Simulation summary

| Compound | Symmetry | Case | Method | Remark | Result | measured |
|---|---|---|---|---|---|---|
| CdHg3Zn2O6 | P3m1 | - | DFT-r2SCAN | - | mean atomic volume 15.3 Å^3/atom | - |
| SiO2 | P6222 | - | rSCAN | - | effective mass of electrons 0.52 m0 | SiO2 (amorphous): electron mass 0.5 m_e (film, tunnelling effective mass, thermally grown thin oxide, Fowler-Nordheim tunnelling) |
| monoclinic CoFe2Mn | P2/m, #10 | - | MEAM (force field) | - | mean atomic volume 11.6 Å^3/atom | - |
| Mo2Si3C5 | P3m1 | - | MACE-MPA-0 (machine-learned potential) | - | softest optical mode frequency at q = 0 (negative if unstable) 72.16 1/cm | - |
| SnHfS2Se2 | - | 2D sheet, +2% in-plane uniaxial strain perpendicular to the shortest lattice vector, other dimensions fixed | MS2 | doubtful: the gap is so narrow that the bands may be crossed or inverted | theoretical VBM–CBM gap 0.11 eV | - |
| rhombohedral SbB3P4 | R3m, #160 | at a pressure of 3 GPa | DFT-PBE | - | mean atomic volume 14.4 Å^3/atom | - |
| rutile (titanium(IV) oxide) | - | biaxially strained by +0.5% in the (001) plane | DFT (LDA) | - | theoretical direct band gap 1.818 eV | unstrained TiO2 (rutile, P42/mnm): smallest direct gap 3.2 eV |
| SrFeO2 | P4/mmm | spins ferromagnetic | DFT (LDA) | - | total magnetic moment per atom 0.62 Bohr magnetons per atom | - |
| monoclinic Pb3Cd2Se2Te3 | Cm, #8 | - | DFT-PBE | - | formation energy per atom -0.38 eV per atom | - |
| monoclinic MoNbAs4 | Cm, #8 | +2.4% axial strain in the [010] direction | DFT-PBEsol | - | electronic DOS in a window of about ±0.2 eV centered on the Fermi energy 0.485 states/eV per atom; strain energy 4.921 meV atom⁻¹; tension-positive uniaxial stress 3.511 GPa | - |
| cubic PtRbCsCl6 | F-43m, #216 | at a pressure of 1.5 GPa | DFT-PBE | - | mean atomic volume 28.0 Å^3/atom | - |
| tetragonal GeSc2Se2Te2 | I-4m2, #119 | -3.6% biaxial strain parallel to (001), zero out-of-plane strain | PET-OMat-S (machine-learned potential) | - | strain energy 35.23 meV atom⁻¹; average in-plane stress (σxx + σyy)/2 (tensile > 0) -6.535 GPa | - |
| orthorhombic SnSrRb2IBr5 | Pmmm, #47 | at a pressure of 1 GPa | PET-MAD-S 1.6+D3(BJ) (machine-learned potential) | - | mean atomic volume 39.6 Å^3/atom | - |
| trigonal ordered Ga0.75Al0.25N | P3m1, #156 | - | PET-OMAD-S (machine-learned potential) | - | mean atomic volume 11.2 Å^3/atom | - |
| Ti2NbVO8 | Immm | - | PET-OMat-S (machine-learned potential) | - | softest optical mode frequency at q = 0 (negative if unstable) -85.30 1/cm | - |
| PbZnSSe | P-6m2 | - | DFT (LDA) | doubtful | effective mass of electrons 0.61 m0 | - |
| monoclinic ordered CdS0.25Se0.75 | Pm, #6 | - | DFT-PBEsol | - | ⟨dNN⟩ (Cd site, 4-fold coordination) 2.610 Å | - |
| Cu2FeSnSe4 | I-42m | - | DFT-PBE | - | ρ 5.421 g/cm3; ⟨dNN⟩ 2.455 Å; unit-cell edge length a 5.778 Å; c lattice constant 11.33 Å; ⟨dNN⟩ (Fe site, 4-fold coordination) 2.420 Å | density 5.59 g/cm³ (tetragonal, calculated from X-ray cell), a = 5.705 Å (tetragonal) |
| trigonal WZrRb2Cl6 | P-3m1, #164 | constrained to the Cs2ZrWCl6 lattice | HSE06@PBE | - | theoretical VBM–CBM gap 0.85 eV | - |
| CoHfF6 | Fm-3m | - | r²SCAN+rVV10 | - | spin polarisation in the vicinity of the Fermi level -100 %; maximum site-projected spin moment 2.631 μB | - |
| monoclinic AlGaSe3 | C2/m, #12 | - | HSE06@PBE | - | theoretical VBM–CBM gap 0.88 eV | - |
| Y2GaN3 | Cm | - | DFT-PBE | doubtful | hole effective mass mh* harmonically averaged over directions 2.661 m0 | - |
| tetragonal NbZrCN | P4/mmm, #123 | - | DFT-PBEsol | - | unit-cell edge length a 3.176 Å; c lattice constant 4.533 Å; ρ 7.633 g/cm3; ⟨dNN⟩ 2.246 Å; distance from nitrogen to the closest atom in its first coordination shell 2.246 Å; distance from nitrogen to the furthest atom in its first coordination sphere 2.267 Å | - |
| L12 CuAu3 | - | +1% axial strain in the [001] direction | PET-OMAD-S (machine-learned potential) | - | mean atomic volume 15.7 Å^3/atom | unstrained CuAu3 (Pm-3m): volume 17.07 Å³/atom (diffraction) |
| YLuTa2O8 | C2 | +1% uniaxial strain along [010] | DFT-r2SCAN | - | hole effective mass mh* harmonically averaged over directions 1.849 m0; strain energy 0.636 meV atom⁻¹; tension-positive uniaxial stress 2.097 GPa | - |
| monoclinic GeSi2O6 | C2, #5 | +0.75% axial strain in the [001] direction | DFT-PBE | - | mean atomic volume 13.7 Å^3/atom | - |
| orthorhombic ordered Hf0.5Zr0.5O2 | Pmmn, #59 | biaxially strained by +0.8% in the (001) plane | PET-OMat-S (machine-learned potential) | - | mean atomic volume 11.5 Å^3/atom | - |
| monoclinic tungsten(IV) sulfide (WS2) | P21/c, #14 | uniaxially strained by -3% along [001], zero transverse strain | PW91 | - | theoretical VBM–CBM gap 0.00 eV | unstrained WS2 (phase not stated): band gap 1.35 eV (298 K, bulk) |
| Ge2ZrTiO6 | P4mm | - | revTPSS | - | hole effective mass mh* harmonically averaged over directions 0.606 m0 | - |
| rhombohedral Pd4Co2Fe | R-3m, #166 | - | DFT-PBEsol | - | ρ 10.80 g/cm3; ⟨dNN⟩ 2.591 Å; unit-cell edge length a 2.667 Å; c lattice constant 44.88 Å; ⟨dNN⟩ (Pd site, 12-fold coordination) 2.661 Å | - |
| orthorhombic Co3Mn3Ge2 | Amm2, #38 | - | DFT-PBEsol | - | total magnetic moment per atom 1.00 Bohr magnetons per atom | - |
| La6PbSn | P4/mmm | - | DFT-PBE | - | formation energy per atom -0.44 eV per atom | - |